First-principles data

Task: estimate the r²SCAN+D4 result for the hafnium niobium sulfide HfNbS6 [Pm, #6].
Answer: atomic volume 20.0 Å³ per atom

Q: What does r2SCAN give for La2NSeF [P3m1]?
A: The atomic volume is 21.6 Å³ per atom.

Q: What does r²SCAN+rVV10 give for In2BN [Pma2]?
A: The atomic volume is 19.3 Å³ per atom.

Task: estimate the HSE06 result for the potassium niobium nitride KNbN2 [Pna21, #33].
Answer: atomic volume 18.5 Å³ per atom

Q: What does r²SCAN+rVV10 give for ReRbO2Cl4 [P1, #1]?
A: The atomic volume is 23.4 Å³ per atom.

Q: What does r2SCAN give for the yttrium ruthenium telluride Y3Ru2Te2 [R-3m, #166]?
A: The atomic volume is 26.1 Å³ per atom.

Task: estimate the r2SCAN result for TlCs2As5S9 [P1, #1].
Answer: atomic volume 31.2 Å³ per atom

Q: What does r²SCAN+rVV10 give for the sodium indium gallium telluride Na2InGaTe4 [I-4, #82]?
A: The atomic volume is 35.0 Å³ per atom.

Task: estimate the r2SCAN result for the rubidium copper fluoride RbCuF6 [R-3, #148].
Answer: atomic volume 14.6 Å³ per atom

Q: What does r2SCAN give for Ba3LaCu8P15 [C2/c]?
A: The atomic volume is 18.0 Å³ per atom.

Q: What does r²SCAN+rVV10 give for AlSiS3 [C2/m, #12]?
A: The atomic volume is 19.3 Å³ per atom.

Task: estimate the r2SCAN result for the barium beryllium silicide Ba2BeSi3 [P-6m2, #187].
Answer: atomic volume 24.7 Å³ per atom

Task: estimate the r²SCAN+rVV10 result for AlSiTe3 [P-31m, #162].
Answer: atomic volume 29.2 Å³ per atom

Task: estimate the r2SCAN result for LiAgBr2 [Pmn21].
Answer: atomic volume 27.6 Å³ per atom

Q: What does r2SCAN give for NaPd2H2 [I4/mmm]?
A: The atomic volume is 13.4 Å³ per atom.

Q: What does r²SCAN+rVV10 give for the lanthanum aluminum iodide La2Al2I [P63/mmc, #194]?
A: The atomic volume is 29.4 Å³ per atom.
In experiments on it, the volume is 29.14 Å³/atom (diffraction).

Q: What does r²SCAN+rVV10 give for Tl2SnSb2Se6 [P-3]?
A: The atomic volume is 29.8 Å³ per atom.

Task: estimate the r²SCAN+rVV10 result for Zn11PbP4I12 [Pm, #6].
Answer: atomic volume 30.5 Å³ per atom

Q: What does r²SCAN+rVV10 give for the silver iron gallium telluride Ag2FeGaTe4 [P-4m2, #115]?
A: The atomic volume is 29.5 Å³ per atom.

Task: estimate the r2SCAN result for monoclinic Nb6C5 [C2/m].
Answer: atomic volume 12.2 Å³ per atom
In experiments on Nb6C5 (C2/m), the volume is 12.00 Å³/atom (diffraction).

Task: estimate the HSE06 result for the thallium aluminum fluoride TlAlF4 [Cmcm, #63].
Answer: atomic volume 15.3 Å³ per atom
In the lab, TlAlF4 (P4/mmm) shows a volume of 14.36 Å³/atom (diffraction).

Q: What does vdW-DF3-opt2 give for the iridium oxide IrO2 [P-3m1, #164]?
A: The atomic volume is 11.8 Å³ per atom.
In the lab, IrO2 (P42/mnm) shows a volume of 10.68 Å³/atom (diffraction).

Q: What does r²SCAN+rVV10 give for the ruthenium selenide RuSe2 [Pnnm, #58]?
A: The atomic volume is 18.2 Å³ per atom.
When RuSe2 (Pa-3) is measured, the volume is 17.41 Å³/atom (diffraction).

Q: What does r²SCAN+rVV10 give for the radium beryllium chloride RaBe2Cl6 [P1, #1]?
A: The atomic volume is 23.0 Å³ per atom.

Task: estimate the r²SCAN+rVV10 result for Li5Al7H4 [R-3m].
Answer: atomic volume 12.0 Å³ per atom

Q: What does r2SCAN give for KAgF4 [C2/m]?
A: The atomic volume is 16.9 Å³ per atom.
When KAgF4 (I4/mcm) is measured, the volume is 16.46 Å³/atom (diffraction).

Q: What does r2SCAN give for θ-Ga2Cu [P4/mmm, #123]?
A: The atomic volume is 15.2 Å³ per atom.
Experiment gives it a volume of 15.59 Å³/atom (diffraction).

Task: estimate the r2SCAN result for V8H3 [I-4m2].
Answer: atomic volume 10.4 Å³ per atom

Task: estimate the r2SCAN result for Pr(OH)3 [P63/m].
Answer: atomic volume 9.8 Å³ per atom

Q: What does r²SCAN+rVV10 give for CsGeBr2Cl [Cmc21, #36]?
A: The atomic volume is 34.1 Å³ per atom.

Task: estimate the r²SCAN+rVV10 result for K2TeI2Cl4 [I4/m].
Answer: atomic volume 32.9 Å³ per atom

Task: estimate the r2SCAN result for HBO2 [P1].
Answer: atomic volume 7.3 Å³ per atom
In the lab, HBO2 (P21/c) shows a volume of 8.87 Å³/atom (diffraction).